LaTa2O5N in P21; G0W0 from r2SCAN (with r2SCAN's spin-orbit coupling added); minimum vertical band gap from one-shot GW with spin-orbit coupling 4.11 eV; calculated minimum direct gap minus fundamental gap from G0W0 with spin-orbit coupling 0.14 eV
Ba5Bi6O18 in C2/m; r2SCAN; minimum principal-axis plasma energy ħω_p,min 2.60 eV; ratio of the second-largest to the largest principal plasma energy 0.98; solar-weighted absorptance of a planar surface 55 %; visible light transmission (VLT) at 10 nm film thickness 88 %; localized surface plasmon resonance quality factor −ε_1/ε_2 at 633 nm 0.00; reflectance (633 nm) 2 %
(110) NiAlGe surface in F-43m, spin polarization neglected; r2SCAN; γ_surf 1.54 J/m^2
BeSnN2 in Pna21, temperature: 300; r2SCAN; c-axis phonon thermal conductivity κ_ph at room temperature (Boltzmann transport equation, r²SCAN meta-GGA) 21.71 W/(m·K); increase in κ_L from natural abundance to isotopically pure at room temperature in r2SCAN 9.0 %
Na2AgAlAs2 in Ibam; HSE06; formation enthalpy -0.52 eV/atom
FeO in C2/c; r2SCAN+U; formation enthalpy -1.43 eV/atom; vs experimental value: FeO (Fm-3m): formation enthalpy = -272 kJ/mol (powder, tabulated thermochemical value)
CoTaO4 in P21/c; r2SCAN+rVV10; calculated energy band gap 1.16 eV
BaY2S4 in Pnma; r2SCAN; calculated density 4.07 g/cm3; decomposition energy ΔE_d (compound minus competing phases) -74 meV/atom; E_coh 5.64 eV/atom; vs experimental value: density = 4.03 g/cm³ (CaFe2O4 type, X-ray density)
Ge15Si in F-43m; r2SCAN; average volume per atom 22.6 Å3/atom
K2BeSe2 in Ibam, bands: hse06, direction: fastest, kelvin: 300, field: 100, length: 50; ensemble Monte Carlo (on r2SCAN's valleys corrected by HSE06); average electron velocity over the first 50 nm at 100 kV/cm 0.92 10⁷ cm/s; μ_e along the field (Monte Carlo) 110 cm²/Vs
Ga2SeS in P63mc; r2SCAN+rVV10; modulus of elasticity in shear 21 GPa; E 52 GPa
TiNb2Ga in P42/mmc; a learned potential, harmonic, on a structure that the potential relaxed and DFT didn't; lowest Γ-point optical phonon frequency from a machine-learned potential (negative if imaginary) -30 cm⁻¹; ω_max(Γ) (MLIP, no LO-TO splitting) 314 cm⁻¹; lowest cell-doubling zone-boundary phonon frequency (MLIP, imaginary modes shown as negative) -45 cm⁻¹; largest imaginary phonon frequency from a machine-learning potential (given as negative, 0 if none) -45 cm⁻¹; highest phonon wavenumber calculated with a machine-learning force field 314 cm⁻¹
Li3Ag3PbBr8 in R-3m, wavelength: 266, thickness: 1200, diameter: 40, bias: 3, gap: HSE06, bands: semilocal; a photodiode's simulation (drift-diffusion, with HSE06's gap and AMSET on r2SCAN's bands); PD bandwidth 1.53 GHz; quantum efficiency η at λ = 266 nm 100 %; bandwidth-efficiency product (BEP) 1.53 GHz; saturation current density J_sat 360.7 A/cm²
WSiO5 in Pnma; r2SCAN; formation enthalpy -2.57 eV/atom
(01-12) GeTe2 surface in P-3m1; PBEsol; γ_surf 0.29 J/m^2
NiTiSi2O7 in P1; r2SCAN+U; calculated density 3.85 g/cm3; decomposition energy ΔE_d (compound minus competing phases) 34 meV/atom
ScAlBr6 in R3; r2SCAN+rVV10; calculated energy band gap 3.31 eV
SrSe3 in Aea2; r2SCAN+rVV10; calculated energy band gap 0.51 eV
Sc2Ta2C3N in R-3m; r2SCAN; total magnetic moment per atom 0.00 Bohr magnetons per atom
NaAsS2 in Cc; DD-RSH-CAM with spin-orbit coupling; calculated energy band gap 2.76 eV; vs experimental value: NaAsS2 (P21/c): band gap = 2.23 eV
half-Heusler HfNiSi; r2SCAN; formation enthalpy -0.86 eV/atom
Ba4Cu4Sn19 in I-43m; r2SCAN+rVV10; modulus of elasticity in shear 12 GPa; E 34 GPa
(121) CoO2 surface in Pbcn; r2SCAN; γ_surf 1.65 J/m^2
delafossite CuGaO2, temperature: 300; Boltzmann equation in r2SCAN+U; κ_l,avg at room temperature from r²SCAN+U 29.0 W/(m·K); lowest directional κ_L at room temperature (r2SCAN+U, phonon BTE) 23.45 W/(m·K); r2SCAN+U Boltzmann-transport phonon thermal conductivity anisotropy factor (highest/lowest direction) at room temperature 1.70; mean fractional linewidth ⟨Γ/ω⟩ at room temperature from the r2SCAN+U phonon Boltzmann equation 1.86 %; coherence fraction κ_C/κ_L at room temperature (r2SCAN+U, BTE) 0.53 %